Simulation summary

Compound; Space group; expt.; Method; Remark; Result
Sn2O(C4O4)·H2O; C2/m; -; DFT-HSE06; -; "high-frequency dielectric constant ε∞ 4.04; optical index n 2.01; n_max − n_min 0.318; reflectivity below the band gap 0.113; high-frequency polarizability α∞ 20.6 Å³ per formula unit"
ZrMg6O8; Fm-3m; -; DFT-r2SCAN; -; "high-frequency dielectric constant ε∞ 3.19; ε_ionic 9.01; optical index n 1.79; n_max − n_min 0.000; reflectivity below the band gap 0.080; high-frequency polarizability α∞ 15.9 Å³ per formula unit"
SnGa2Se4; Cccm; -; r2SCAN and r2SCAN+rVV10; has imaginary modes; "high-frequency dielectric constant ε∞ 9.68; optical index n 3.11; n_max − n_min 0.109; reflectivity below the band gap 0.264; high-frequency polarizability α∞ 31.5 Å³ per formula unit; highest polar LO phonon frequency 278 cm⁻¹"
Zn(HSeO3)2·2H2O; P2_1/c; -; DFT-HSE06; -; "high-frequency dielectric constant ε∞ 2.83; optical index n 1.68; n_max − n_min 0.095; reflectivity below the band gap 0.065; high-frequency polarizability α∞ 15.6 Å³ per formula unit"
GdK3Si2O7; P6_3/mcm; -; DFT-HSE06; -; "high-frequency dielectric constant ε∞ 2.58; optical index n 1.60; n_max − n_min 0.002; reflectivity below the band gap 0.054; high-frequency polarizability α∞ 16.9 Å³ per formula unit"
Sr2Cr3O8; P-1; -; r2SCAN+U and HSE06; -; "high-frequency dielectric constant ε∞ 4.78; ε_ionic 10.3; optical index n 2.19; n_max − n_min 0.460; reflectivity below the band gap 0.139; high-frequency polarizability α∞ 21.9 Å³ per formula unit"
Zr3HfO8; I-42m; -; DFT-HSE06; -; "high-frequency dielectric constant ε∞ 4.66; optical index n 2.16; n_max − n_min 0.105; reflectivity below the band gap 0.135; high-frequency polarizability α∞ 17.7 Å³ per formula unit"
ZrVO4; I41md; -; r2SCAN+U and HSE06; has imaginary modes; "high-frequency dielectric constant ε∞ 5.73; optical index n 2.39; n_max − n_min 0.148; reflectivity below the band gap 0.169; high-frequency polarizability α∞ 9.95 Å³ per formula unit; highest polar LO phonon frequency 795 cm⁻¹"
AgVOF4; P21/c; -; DFT-r2SCAN; -; "high-frequency dielectric constant ε∞ 3.58; ε_ionic 4.62; optical index n 1.89; n_max − n_min 0.097; reflectivity below the band gap 0.095; high-frequency polarizability α∞ 10.1 Å³ per formula unit"
SnTe3O8; Ia-3; -; DFT-HSE06; -; "high-frequency dielectric constant ε∞ 4.04; optical index n 2.01; n_max − n_min 0.000; reflectivity below the band gap 0.112; high-frequency polarizability α∞ 21.4 Å³ per formula unit"
TlNdSe2; R-3m; -; r2SCAN and r2SCAN+rVV10; -; "high-frequency dielectric constant ε∞ 7.49; ε_ionic 13.5; optical index n 2.74; n_max − n_min 0.051; reflectivity below the band gap 0.216; high-frequency polarizability α∞ 19.8 Å³ per formula unit"
Ba3ScCO3F7; Cmcm; -; DFT-r2SCAN; has imaginary modes; "high-frequency dielectric constant ε∞ 2.52; optical index n 1.59; n_max − n_min 0.083; reflectivity below the band gap 0.052; high-frequency polarizability α∞ 18.5 Å³ per formula unit; highest polar LO phonon frequency 1605 cm⁻¹"
skutterudite Ir2Sn3Te3; -; -; r2SCAN and r2SCAN+rVV10; -; "high-frequency dielectric constant ε∞ 16.1; ε_ionic 6.15; optical index n 4.01; n_max − n_min 0.006; reflectivity below the band gap 0.361; high-frequency polarizability α∞ 40.9 Å³ per formula unit"
Ag5AsO4F2; Amm2; -; DFT-HSE06; -; "high-frequency dielectric constant ε∞ 3.88; optical index n 1.97; n_max − n_min 0.029; reflectivity below the band gap 0.107; high-frequency polarizability α∞ 20.3 Å³ per formula unit"
InAuHf; F-43m; -; DFT-HSE06; -; "high-frequency dielectric constant ε∞ 17.9; optical index n 4.24; n_max − n_min 0.000; reflectivity below the band gap 0.382; high-frequency polarizability α∞ 13.5 Å³ per formula unit"
BaCrSi4O10; P4/ncc; -; r2SCAN+U and HSE06; -; "high-frequency dielectric constant ε∞ 2.57; ε_ionic 3.75; optical index n 1.60; n_max − n_min 0.009; reflectivity below the band gap 0.054; high-frequency polarizability α∞ 18.9 Å³ per formula unit"
MgNa2Si5O12 pyroxene; -; -; DFT-r2SCAN; -; "high-frequency dielectric constant ε∞ 2.72; ε_ionic 4.37; optical index n 1.65; n_max − n_min 0.013; reflectivity below the band gap 0.060; high-frequency polarizability α∞ 17.7 Å³ per formula unit"
RbBS3; P2_1/c; -; DFT-HSE06; -; "high-frequency dielectric constant ε∞ 3.60; optical index n 1.90; n_max − n_min 0.302; reflectivity below the band gap 0.096; high-frequency polarizability α∞ 13.3 Å³ per formula unit"
NiLa2O3F2; Cccm; -; DFT-HSE06; -; "high-frequency dielectric constant ε∞ 3.78; optical index n 1.94; n_max − n_min 0.045; reflectivity below the band gap 0.103; high-frequency polarizability α∞ 12.2 Å³ per formula unit"
In2MnF6; P-1; -; r2SCAN+U and HSE06; -; "high-frequency dielectric constant ε∞ 3.01; ε_ionic 10.1; optical index n 1.73; n_max − n_min 0.199; reflectivity below the band gap 0.072; high-frequency polarizability α∞ 11.9 Å³ per formula unit"
CrMnK3O8; R3m; -; DFT-HSE06; -; "high-frequency dielectric constant ε∞ 2.81; optical index n 1.68; n_max − n_min 0.044; reflectivity below the band gap 0.064; high-frequency polarizability α∞ 18.2 Å³ per formula unit"
Ba2V3O8(OH); P21/m; -; DFT-HSE06; -; "high-frequency dielectric constant ε∞ 3.66; optical index n 1.91; n_max − n_min 0.080; reflectivity below the band gap 0.098; high-frequency polarizability α∞ 23.0 Å³ per formula unit"
C20H18F4N2NiO6; P-1; -; DFT-HSE06; -; "high-frequency dielectric constant ε∞ 2.53; optical index n 1.59; n_max − n_min 0.220; reflectivity below the band gap 0.052; high-frequency polarizability α∞ 40.4 Å³ per formula unit"
Cr11K3S18; C2/m; -; r2SCAN and PBEsol+U; -; "high-frequency dielectric constant ε∞ 9.53; ε_ionic 4.51; optical index n 3.09; n_max − n_min 0.426; reflectivity below the band gap 0.261; high-frequency polarizability α∞ 107 Å³ per formula unit"
Au2CaS2; I4_1/amd; -; DFT-r2SCAN; -; "high-frequency dielectric constant ε∞ 7.07; ε_ionic 9.38; optical index n 2.66; n_max − n_min 0.044; reflectivity below the band gap 0.206; high-frequency polarizability α∞ 17.8 Å³ per formula unit"
Cu7LaO12; Im-3; -; r2SCAN and PBEsol+U; -; "high-frequency dielectric constant ε∞ 44.7; ε_ionic 6.52; optical index n 6.68; n_max − n_min 0.000; reflectivity below the band gap 0.547; high-frequency polarizability α∞ 43.3 Å³ per formula unit"
TiLaO2N; I2_12_12_1; -; DFT-HSE06; -; "high-frequency dielectric constant ε∞ 6.87; optical index n 2.62; n_max − n_min 0.391; reflectivity below the band gap 0.200; high-frequency polarizability α∞ 9.71 Å³ per formula unit"
NbZrO4; C2/m; -; DFT-r2SCAN; has imaginary modes; "high-frequency dielectric constant ε∞ 6.12; optical index n 2.47; n_max − n_min 0.389; reflectivity below the band gap 0.180; high-frequency polarizability α∞ 12.7 Å³ per formula unit; highest polar LO phonon frequency 920 cm⁻¹"
Ba2LaRuO6; R-3; -; DFT-HSE06; -; "high-frequency dielectric constant ε∞ 4.99; optical index n 2.23; n_max − n_min 0.007; reflectivity below the band gap 0.146; high-frequency polarizability α∞ 21.4 Å³ per formula unit"
PbRbI3; Pnma; PbRbI3 (Pnma): electronic permittivity = 4.82 (film, refractive index from interference); DFT-HSE06; -; "high-frequency dielectric constant ε∞ 4.51; optical index n 2.12; n_max − n_min 0.141; reflectivity below the band gap 0.129; high-frequency polarizability α∞ 27.2 Å³ per formula unit"
Ag3Sc3TiSe8; R-3m; -; DFT-HSE06; -; "high-frequency dielectric constant ε∞ 8.72; optical index n 2.95; n_max − n_min 0.309; reflectivity below the band gap 0.244; high-frequency polarizability α∞ 59.2 Å³ per formula unit"
YOF; Pnma; YOF (orthorhombic): refractive index = 1.76 (at 589 nm); DFT-HSE06; -; "high-frequency dielectric constant ε∞ 3.13; optical index n 1.77; n_max − n_min 0.046; reflectivity below the band gap 0.077; high-frequency polarizability α∞ 3.87 Å³ per formula unit"